Simulation summary

Q: What does r2SCAN give for Zn4La (Cmcm)?
A: The volume is 19.3 Å³/atom.
As measured, Zn4La (Cmcm) has a volume of 20.01 Å³/atom (296 K, diffraction).